First-principles data

## Mg₂O₄Si [No. 164], (0001)-plane biaxial strain: +0.5%
DFT-r2SCAN results
a: 5.955 Å
length of lattice vector c: 4.765 Å
density ρ: 3.193 g/cm3
average nearest-neighbor distance: 1.769 Å
minimum first-shell distance around Si: 1.616 Å
d_max from Si to its first coordination shell: 1.657 Å
measured: unstrained Mg2O4Si (olivine, Pnma): density 3.22 g/cm³

## Ag₃BiCd₂O₆ [No. 12], (010)-plane biaxial strain: -1%
DFT-r2SCAN results
a: 5.776 Å
lattice parameter b: 10.25 Å
length of lattice vector c: 6.620 Å
density ρ: 7.593 g/cm3
average nearest-neighbor distance: 2.100 Å
minimum first-shell distance around Bi: 2.111 Å

## Nb3MoS8 [R3m]
r2SCAN+D3(BJ) results
a: 6.595 Å
length of lattice vector c: 18.11 Å
density ρ: 4.611 g/cm3
average nearest-neighbor distance: 2.435 Å

## CrB-type CaSi, -3% [100] uniaxial strain
DFT-r2SCAN results
a: 4.409 Å
lattice parameter b: 10.78 Å
length of lattice vector c: 3.926 Å
density ρ: 2.427 g/cm3
average nearest-neighbor distance: 2.748 Å
minimum first-shell distance around Si: 2.446 Å
measured: CaSi (Cmcm): a = 4.59, b = 10.795, c = 3.91 Å (diffraction, on the paper's own axes); unstrained CaSi (Cmcm): density 2.39 g/cm³

## SnCd4Se5 [I-4], +2% biaxial strain in the (001) plane
DFT-r2SCAN results
a: 10.06 Å
length of lattice vector c: 6.084 Å
density ρ: 5.197 g/cm3
average nearest-neighbor distance: 2.691 Å
minimum first-shell distance around Se: 2.667 Å
d_max from Se to its first coordination shell: 2.901 Å

## Cd₅Ni₄Pd₂Zn [No. 139]
DFT-r2SCAN results
a: 4.197 Å
length of lattice vector c: 20.32 Å
density ρ: 9.977 g/cm3
average nearest-neighbor distance: 2.657 Å
minimum first-shell distance around Cd: 2.571 Å
d_max from Cd to its first coordination shell: 3.203 Å

## Mg₄N₆NbTa [No. 8], (100)-plane biaxial strain: +2.4%
DFT-r2SCAN results
a: 5.829 Å
lattice parameter b: 10.37 Å
length of lattice vector c: 5.366 Å
density ρ: 4.660 g/cm3
average nearest-neighbor distance: 1.983 Å
minimum first-shell distance around Mg: 2.085 Å

## La₃N₂S [No. 12]
DFT-r2SCAN results
a: 6.640 Å
lattice parameter b: 3.830 Å
length of lattice vector c: 9.792 Å
density ρ: 6.359 g/cm3
average nearest-neighbor distance: 2.666 Å
mean separation ⟨d⟩ between sulfur and its 6 closest neighbors: 2.972 Å

## BaCuAlSi2 [I-4m2], +1.6% uniaxial strain along [001]
DFT-r2SCAN results
a: 4.372 Å
length of lattice vector c: 10.45 Å
density ρ: 4.721 g/cm3
average nearest-neighbor distance: 2.716 Å
minimum first-shell distance around Si: 2.555 Å
d_max from Si to its first coordination shell: 2.562 Å

## Ba₂CaO₃ [No. 15]
DFT-r2SCAN results
a: 6.363 Å
lattice parameter b: 11.86 Å
length of lattice vector c: 12.97 Å
density ρ: 4.939 g/cm3
average nearest-neighbor distance: 2.321 Å
lattice angle β of the conventional cell: 94.81 °

## GeK₂MgTe₄ [No. 121]
DFT-r2SCAN results
a: 8.660 Å
length of lattice vector c: 7.179 Å
density ρ: 4.229 g/cm3
average nearest-neighbor distance: 2.886 Å

## TaWMo2S8 [P3m1], +0.5% biaxial strain in the (0001) plane
r2SCAN+D3(BJ) results
a: 3.224 Å
length of lattice vector c: 24.57 Å
density ρ: 6.104 g/cm3
average nearest-neighbor distance: 2.421 Å
minimum first-shell distance around S: 2.413 Å
d_max from S to its first coordination shell: 2.443 Å

## CdCs₂F₆Zn [No. 225]
DFT-HSE06 results
a: 8.734 Å
density ρ: 5.560 g/cm3
average nearest-neighbor distance: 2.308 Å

## stannite-type CuMn2InSe4 [I-42m]
DFT-HSE06 results
a: 5.866 Å
length of lattice vector c: 11.78 Å
density ρ: 4.950 g/cm3
average nearest-neighbor distance: 2.504 Å
measured: a = 5.811, c = 11.574 Å (powder X-ray diffraction)

## Ag₂BaSb₂Sr [No. 164]
DFT-HSE06 results
a: 4.833 Å
length of lattice vector c: 8.971 Å
density ρ: 6.261 g/cm3
average nearest-neighbor distance: 3.045 Å
mean separation ⟨d⟩ between antimony and its 3 closest neighbors: 2.792 Å

## CsI₄In₂Tl [No. 10], +0.5% [010] uniaxial strain
DFT-r2SCAN results
a: 8.818 Å
lattice parameter b: 5.114 Å
length of lattice vector c: 8.834 Å
density ρ: 4.752 g/cm3
average nearest-neighbor distance: 3.540 Å
minimum first-shell distance around In: 3.474 Å